{"formula": "Lu5Ir6Ge6", "sg": "Im-3m", "xc": "DFT-r2SCAN", "theoretical density [g/cm^3]": 13.45, "ΔE vs. competing phases [meV per atom]": 113, "crystal binding energy relative to isolated atoms [eV/atom]": 6.02, "electronic density of states at the Fermi level N(EF) [per eV per atom]": 0.35}
{"formula": "PaCsS3", "sg": "#194", "xc": "r2SCAN+rVV10", "theoretical density [g/cm^3]": 4.66, "crystal binding energy relative to isolated atoms [eV/atom]": 5.13}
{"formula": "Pd2In", "sg": "P63/mmc", "xc": "DFT-r2SCAN", "magnetic moment [Bohr magnetons per atom]": 0.00}
{"formula": "Co2LuGdO6", "sg": "#26", "xc": "DFT-r2SCAN", "largest site-resolved magnetic moment [Bohr magnetons]": 6.84, "volume magnetization μ0M [T]": 0.80, "min(E_non-FM) − EFM [meV per magnetic atom]": -1}
{"formula": "Mn3O5", "sg": "#13", "xc": "r2SCAN+U", "ΔE vs. competing phases [meV per atom]": 40}
{"formula": "GaTeI", "sg": "#58", "xc": "DFT-HSE06", "calculated band gap Eg [eV]": 2.35}
{"formula": "HgSrSiTe4", "sg": "#23", "xc": "DFT-HSE06", "calculated min. direct gap [eV]": 0.87}
{"formula": "lead sulphide", "sg": "#176", "xc": "DFT-PBE", "theoretical density [g/cm^3]": 5.16, "ΔE vs. competing phases [meV per atom]": 126, "crystal binding energy relative to isolated atoms [eV/atom]": 3.42, "measured": "PbS (Fm-3m): cohesive energy 574.2 kJ/mol (298 K); PbS (cubic, Fm-3m): density 7.5 g/cm³"}
{"formula": "CdCs2I2Br2", "sg": "#40", "xc": "r2SCAN+rVV10", "V/N [Å³/atom]": 44.0}
{"formula": "Rb2Be4SiAs2", "sg": "P2/m", "xc": "r2SCAN+rVV10", "V/N [Å³/atom]": 25.0}
{"formula": "TiBa3S5", "sg": "#140", "case": "element: Ba", "xc": "PBEsol, harmonic", "Ba RMS thermal displacement per Cartesian direction at 298 K from PBEsol [Å]": 0.113}
{"formula": "ZnCuNaF6", "sg": "#148", "xc": "DFT-r2SCAN", "theoretical density [g/cm^3]": 4.12, "ΔE vs. competing phases [meV per atom]": 11, "crystal binding energy relative to isolated atoms [eV/atom]": 3.59}
{"formula": "CdSeO4·H2O", "sg": "#14", "xc": "DFT-r2SCAN", "V/N [Å³/atom]": 11.6, "measured": "volume 11.59 Å³/atom (diffraction)"}
{"formula": "RbDyZnTe3", "sg": "Cmcm", "xc": "DFT-HSE06", "remark": "4f levels left out", "calculated min. direct gap [eV]": 2.10}
{"formula": "MnGe4Te5", "sg": "Pmn21", "xc": "DFT-r2SCAN", "largest site-resolved magnetic moment [Bohr magnetons]": 4.18, "volume magnetization μ0M [T]": 0.00, "min(E_non-FM) − EFM [meV per magnetic atom]": -365}
{"formula": "cobalt metagermanate", "sg": "#70", "xc": "r2SCAN+U", "E_form [eV/atom]": -1.62}
{"formula": "B2 RhAl", "sg": "Pm-3m", "xc": "DFT-r2SCAN", "magnetic moment [Bohr magnetons per atom]": 0.00}
{"formula": "K2NiF4-type MgRb2F4", "xc": "DFT-r2SCAN", "V/N [Å³/atom]": 16.2}
{"formula": "BrF2", "sg": "#1", "xc": "DFT-HSE06", "calculated min. direct gap [eV]": 4.15}
{"formula": "Th3ScSb5", "sg": "P63/mcm", "xc": "r2SCAN+rVV10", "theoretical density [g/cm^3]": 9.12, "ΔE vs. competing phases [meV per atom]": 61, "crystal binding energy relative to isolated atoms [eV/atom]": 5.20, "electronic density of states at the Fermi level N(EF) [per eV per atom]": 0.73}
{"formula": "full-Heusler CrRu2Si", "xc": "DFT (LDA)", "V/N [Å³/atom]": 12.3}
{"formula": "Cr8Tl4O25", "sg": "#1", "xc": "r2SCAN+U", "theoretical density [g/cm^3]": 4.63, "ΔE vs. competing phases [meV per atom]": 33}
{"formula": "Sn2AuCs2", "sg": "#82", "xc": "DFT-PBE", "calculated band gap Eg [eV]": 0.83}
{"formula": "AlTcZr", "sg": "#63", "xc": "DFT-r2SCAN", "V/N [Å³/atom]": 17.0}
{"formula": "sodium manganese trichloride", "sg": "#82", "xc": "r2SCAN+U", "largest site-resolved magnetic moment [Bohr magnetons]": 4.47, "volume magnetization μ0M [T]": 0.00, "min(E_non-FM) − EFM [meV per magnetic atom]": -20}
{"formula": "Sr2CdGe2O7", "sg": "C2/c", "xc": "DFT-r2SCAN", "E_form [eV/atom]": -2.25}
{"formula": "TcLi2F6", "sg": "#162", "xc": "DFT-r2SCAN", "shear modulus [GPa]": 41, "tensile modulus [GPa]": 102}
{"formula": "half-Heusler NiHoSb", "xc": "DFT-PBE", "remark": "4f moments left out", "magnetic moment [Bohr magnetons per atom]": 0.00}
{"formula": "NiDyO3 perovskite", "sg": "#14", "xc": "a test of r2SCAN+U's magnetic order (no splitting calculated)", "HSE06 mean altermagnetic band splitting [eV]": 0.000}
{"formula": "ZrMnP", "sg": "P-62m", "xc": "DFT-r2SCAN", "V/N [Å³/atom]": 15.3}
{"formula": "FeNiLiO4", "sg": "#74", "xc": "DFT-r2SCAN", "E_form [eV/atom]": -1.45}
{"formula": "CoRb3O3I", "sg": "#176", "xc": "r2SCAN+U+rVV10", "V/N [Å³/atom]": 25.1}